We ran PET-OMat-S (machine-learned potential) on AlC2Ta [P6_3mc] and found that its arithmetic mean of the Voigt and Reuss shear moduli is 66.62 GPa, its Hill-averaged Young's modulus is 175.7 GPa, its elastic tensor component C11 is 286.6 GPa, its elastic tensor component C12 is 141.3 GPa, its elastic tensor component C13 is 121.0 GPa and its elastic tensor component C33 is 173.1 GPa.
When CN3Nb3Ta [Pmm2] (using the Nb3VCN3 cell parameters) is calculated with r²SCAN, the D(E) averaged from about 0.2 eV below to about 0.2 eV above EF is 0.434 states/eV per atom.
When CuCrSe2 [R-3m] is calculated with PBE, the E_form is -0.25 eV/atom.
We ran PBEsol on Mg3O8Zn5 [Cm] and found that its average volume per atom is 11.9 Å³ per atom.
We ran PET-OMat-S (machine-learned potential) on osbornite (titanium nitride) (+1.5% (110) biaxial strain) and found that its average volume per atom is 9.8 Å³ per atom. As measured, unstrained TiN (Fm-3m) has a volume of 9.51 Å³/atom (diffraction).
When Cs2Cd3N2S [P6/mmm] (on the lattice of Cs2Zn3N2S) is calculated with LDA, the average nearest-neighbour interatomic distance is 2.382 angstrom and the mean Cd-site bond distance (CN = 2) is 1.775 angstrom.
We ran PBEsol on Cu3In3TiV [P4mm] and found that its E_form is 0.05 eV/atom.
When simple cubic tin is calculated with PBE, the D(E) averaged from about 0.2 eV below to about 0.2 eV above EF is 0.596 states/eV per atom, the Fermi velocity averaged over the Fermi surface is 13.02 10⁵ m/s, the arithmetic mean of the Voigt and Reuss shear moduli is 13.07 GPa, the Hill-averaged Young's modulus is 35.86 GPa, the elastic tensor component C11 is 105.1 GPa and the elastic tensor component C12 is 17.34 GPa. In experiments on Sn (I41/amd), the Young's modulus is 55 GPa (polycrystal, rolled). In experiments on Sn (β, I41/amd), the shear modulus is 18.4 GPa (293 K).
When CaO4SnZn2 [C2/m] is calculated with LDA, the electron effective mass m* is 0.28 m₀.
When In2Te3 [Imm2] (+2% uniaxial strain along [001]) is calculated with PBE (remark: doubtful: the gap is so narrow that the bands may be crossed or inverted), the computed bandgap energy is 0.10 eV. In the lab, unstrained In2Te3 (F-43m) shows a band gap of 1.0 eV (298 K).
We ran PBEsol on ScInO3 [R32] (+1% uniaxial strain along [1-100], other dimensions held) and found that its computed bandgap energy is 2.79 eV.
When InAlN2 [I-42d] is calculated with r²SCAN, the ρ_calc is 5.540 g/cm^3, the average nearest-neighbour interatomic distance is 1.964 angstrom, the unit-cell parameter a is 4.709 angstrom, the c is 9.183 angstrom and the minimum pair distance r_min around In sites is 2.165 angstrom.
We ran PET-OMat-S (machine-learned potential) on B4Fe2Mo [Immm] and found that its E_form is -0.39 eV/atom.
When BeS2Zn [R3m] (+1% (0001) biaxial strain) is calculated with PBE+U, the electron effective mass m* is 0.42 m₀.
We ran HSE06@PBE on chalcopyrite silver gallium sulfide [I-42d] (-1% (001) biaxial strain) and found that its computed bandgap energy is 2.14 eV. When unstrained AgGaS2 (I-42d) is measured, the band gap is 2.73 eV.
When Pt2Pd2GeSi3 [Pm] is calculated with SevenNet-l3i5 (machine-learned potential) (remark: without LO-TO splitting), the ω_max(Γ) is 350 cm⁻¹.
We ran PBE on IrNiSi2 [Pmm2] and found that its E_form is -0.50 eV/atom.
We ran GFN1-xTB (tight binding) on MoNbS3Se [P3m1] (6 GPa) and found that its average volume per atom is 15.9 Å³ per atom.
We ran optB88-vdW on niobium pentoxide [P2_1/m] (under uniaxial strain of +1.2% in the [100] direction) (remark: doubtful) and found that its electron effective mass m* is 1.00 m₀. When Nb2O5 (α) is measured, the electron mass is 4 m_e (oxygen-deficient, n-type, Seebeck effect).
We ran PBE on Co9Fe [Amm2] (-3% uniaxial deformation along [010], cell otherwise fixed) and found that its D(E) averaged from about 0.2 eV below to about 0.2 eV above EF is 0.922 states/eV per atom, its spin polarization around the Fermi energy is -62.26 %, its largest local spin magnetic moment μ_spin is 2.441 μB, its strain energy Es is 11.88 meV per atom and its uniaxial stress (+ tensile, − compressive) is -12.14 GPa.
We ran PBE0 on Mg2O3Zn [P-3m1] (under uniaxial strain of -1.2% in the [0001] direction) and found that its computed bandgap energy is 5.48 eV.
When C4Si3Zr [P3m1] is calculated with MACE-MPA-0 (machine-learned potential) (remark: without LO-TO splitting), the ω_max(Γ) is 791 cm⁻¹.
When Cl9CsW3 [P-3] (+0.8% (0001) biaxial strain) is calculated with r²SCAN (remark: doubtful: the average over energy may be far from the value at the Fermi level itself, and can even change the other way), the D(E) averaged from about 0.4 eV below to about 0.4 eV above EF is 0.357 states/eV per atom.
We ran r²SCAN on CGe2HfSi2 [Cm] and found that its average Hf-site bond length (first coordination sphere) is 2.193 angstrom.